| crystal | symmetry | system | theory | result | observed |
|---|---|---|---|---|---|
| rhombohedral potassium antimony hexafluoride (KSbF6) | R-3 | - | DFT (PBEsol) | lowest optical-branch frequency at the BZ center (negative for an imaginary mode) 56.86 1/cm | - |
| trigonal Cl6 Mg2 Pb1 | P-31m | - | MACE-MPA-0 (machine-learned potential) | lowest optical-branch frequency at the BZ center (negative for an imaginary mode) 43.11 1/cm | - |
| orthorhombic Fe3 Hf4 Pt1 | Pmmm | - | SevenNet-l3i5 (machine-learned potential) | lowest optical-branch frequency at the BZ center (negative for an imaginary mode) 46.12 1/cm | - |
| rhombohedral Au1 P1 Sr2 | R3m | - | LC-ωPBE+SOC | lowest optical-branch frequency at the BZ center (negative for an imaginary mode) 49.90 1/cm | - |
| monoclinic Li1 O8 P3 | C2/m | - | SevenNet-0 (machine-learned potential) | lowest optical-branch frequency at the BZ center (negative for an imaginary mode) -105.6 1/cm | - |
| tetragonal Au2 Fe1 N2 Ni5 | I4/mmm | - | PET-OMat-S (machine-learned potential) | lowest optical-branch frequency at the BZ center (negative for an imaginary mode) 49.86 1/cm | - |
| PbHgSe2 | C2/m | - | MACE-MPA-0 (machine-learned potential) | lowest optical-branch frequency at the BZ center (negative for an imaginary mode) -61.80 1/cm | - |
| cubic Fe3 Zn1 | Fm-3m | - | r2SCAN meta-GGA | lowest optical-branch frequency at the BZ center (negative for an imaginary mode) 202.2 1/cm | - |
| tetragonal Cu3 Fe1 Ni3 Pd1 | P4mm | - | EAM (force field) | lowest optical-branch frequency at the BZ center (negative for an imaginary mode) 65.93 1/cm | - |
| monoclinic O6 Pt2 Sn1 | C2/m | - | rev-vdW-DF2 | lowest optical-branch frequency at the BZ center (negative for an imaginary mode) 73.71 1/cm | - |
| Pb2ZrTiO6 | P4/mmm | - | DFT (PBEsol) | lowest optical-branch frequency at the BZ center (negative for an imaginary mode) -208.6 1/cm; average ε_∞ 7.611; threshold energy for strong absorption (10 per micrometer) 2.966 eV; reflectivity at 589 nm 26.43 %; refractive index at a wavelength of 589 nm 3.116; 589 nm extinction coefficient 0.009 | PbZr0.5Ti0.5O3 (alloy, P4mm): refractive index = 2.54 (film, ellipsometry at 633 nm); PbZr0.5Ti0.5O3 (perovskite, P4mm): electronic permittivity = 5.64 (film, spectroscopic ellipsometry) |
| MoPtSi | Cmmm | - | DFT (PBEsol) | lowest optical-branch frequency at the BZ center (negative for an imaginary mode) -38.23 1/cm | - |
| cubic Fe1 Ga1 Mn1 Mo1 | F-43m | - | DFT (PBEsol) | lowest optical-branch frequency at the BZ center (negative for an imaginary mode) 168.7 1/cm | - |
| orthorhombic Cu2 Ge1 Mg1 Te4 | Amm2 | - | SevenNet-l3i5 (machine-learned potential) | lowest optical-branch frequency at the BZ center (negative for an imaginary mode) 29.66 1/cm | - |
| rhombohedral Ga2 S1 Se1 | R3m | -1% biaxial strain in the (0001) plane | PET-OMat-S+D3(BJ) (machine-learned potential) | lowest optical-branch frequency at the BZ center (negative for an imaginary mode) 59.54 1/cm | - |
| orthorhombic Co1 Pd5 | Cmmm | - | PET-OMat-S (machine-learned potential) | lowest optical-branch frequency at the BZ center (negative for an imaginary mode) 119.6 1/cm | - |
| monoclinic Al4 Co1 Cu4 Ni1 | Cm | - | PET-OMat-S (machine-learned potential) | lowest optical-branch frequency at the BZ center (negative for an imaginary mode) 91.87 1/cm | - |
| rhombohedral Al1 In1 Te3 | R3m | - | PET-OMat-S+D3(BJ) (machine-learned potential) | lowest optical-branch frequency at the BZ center (negative for an imaginary mode) 22.62 1/cm | - |
| CdHg4SeTe4 | Imm2 | - | Stillinger-Weber (force field) | lowest optical-branch frequency at the BZ center (negative for an imaginary mode) 34.30 1/cm | - |
| orthorhombic Al8 Cu3 Ir1 Ru4 | Amm2 | - | PET-OMat-S (machine-learned potential) | lowest optical-branch frequency at the BZ center (negative for an imaginary mode) 86.82 1/cm | - |
| cubic Al1 Cu1 Sc1 Zn1 | F-43m | - | HSE12 | lowest optical-branch frequency at the BZ center (negative for an imaginary mode) 131.7 1/cm | - |
| tetragonal Au6 Mg1 Pt1 | I4/mmm | - | EAM (force field) | lowest optical-branch frequency at the BZ center (negative for an imaginary mode) 57.75 1/cm | - |
| tetragonal Ga2 Ir1 Ti5 | I4/mmm | - | DFT (PBEsol) | lowest optical-branch frequency at the BZ center (negative for an imaginary mode) 116.3 1/cm | - |
| monoclinic La2 Li1 O6 Ru1 | C2/m | - | SevenNet-l3i5 (machine-learned potential) | lowest optical-branch frequency at the BZ center (negative for an imaginary mode) 71.03 1/cm | - |
| tetragonal Ge2 Mn2 Nb1 Zr1 | P4mm | - | PET-OMat-S (machine-learned potential) | lowest optical-branch frequency at the BZ center (negative for an imaginary mode) 106.3 1/cm | - |
| tetragonal O5 Sn2 Te1 | P-421c | - | SevenNet-0 (machine-learned potential) | lowest optical-branch frequency at the BZ center (negative for an imaginary mode) 28.20 1/cm | - |
| hexagonal Cu2 Ni7 | P-62m | - | MACE-MPA-0 (machine-learned potential) | lowest optical-branch frequency at the BZ center (negative for an imaginary mode) 56.08 1/cm | - |
| ZnAl2SnN4 | Pm | - | PET-MAD-S 1.6 (machine-learned potential) | lowest optical-branch frequency at the BZ center (negative for an imaginary mode) 121.0 1/cm | - |
| tetragonal Cd1 Na2 Sb2 Sr1 | P-4m2 | - | PET-OMAD-S (machine-learned potential) | lowest optical-branch frequency at the BZ center (negative for an imaginary mode) 48.03 1/cm | - |
| rhombohedral F6 Mn1 Tl1 | R-3 | - | DFT (PBEsol) | lowest optical-branch frequency at the BZ center (negative for an imaginary mode) 83.02 1/cm | - |
| Na4HgP2 | R-3m | +1.5% uniaxial strain along [0001] | DFT (PBEsol) | lowest optical-branch frequency at the BZ center (negative for an imaginary mode) 51.05 1/cm | - |
| cadmium dibromide (CdBr2) | - | two-dimensional crystal, -1% uniaxial strain in its plane, at right angles to a shortest lattice vector | MACE-MPA-0+D3(BJ) (machine-learned potential) | lowest optical-branch frequency at the BZ center (negative for an imaginary mode) 63.36 1/cm | - |